When Sr2SbI (R-3m) is calculated with DFT-HSE06, the calculated band gap is 1.7 eV. When BaTa2O3(AsO4)2 (R32) is calculated with DD-r²SCANH with spin-orbit coupling, the calculated band gap is 6.2 eV. In the lab, BiSCl (Pnma) shows a band gap of 1.89 eV (experimental value quoted from Springer Materials). When bismuth sulfochloride (P21/m) is calculated with DFT-HSE06, the calculated band gap is 2.1 eV. When CrOF (P21/m) is calculated with r²SCAN+U+rVV10, the calculated band gap is 2.3 eV. When CsCaBi (P4/nmm) is calculated with evGW0, the calculated band gap is 2.0 eV. We ran DFT-HSE06 on Ca3Mg2Bi2Te2 (R-3m) and found that its calculated band gap is 1.6 eV. We ran DFT-HSE06 on CsZnScTe3 (Cmcm) and found that its calculated band gap is 1.7 eV. Experimentally, ZrAs (P63/mmc) has a band gap of 0 eV (metallic, no gap). When rock-salt zirconium monoarsenide is calculated with DFT-PBE, the calculated band gap is 0.0 eV. We ran BEEF-vdW on CsYCu2P2 (P-3m1) and found that its calculated band gap is 0.0 eV. We ran DFT-r2SCAN on Ba2DyBiO6 (Fm-3m) (remark: 4f levels left out) and found that its calculated band gap is 2.7 eV. We ran DFT-HSE06 on calcium metavanadate (C2/m) and found that its calculated band gap is 4.4 eV. When Ca2P2Se6 (R-3) is calculated with DFT-HSE06, the calculated band gap is 3.2 eV. We ran DFT-r2SCAN on AcCoSb2 (P4/nmm) and found that its calculated band gap is 0.0 eV. Experiment gives MgCl2 (R-3m) a band gap of 9.2 eV. We ran DD-RSH-CAM on α-MgCl2 (R-3m) and found that its calculated band gap is 9.1 eV. When BaAg4S3 (P1) is calculated with r²SCAN+rVV10, the calculated band gap is 1.3 eV. When MgCoNiSi2 (P4/nmm) is calculated with DFT-PBEsol, the calculated band gap is 0.0 eV.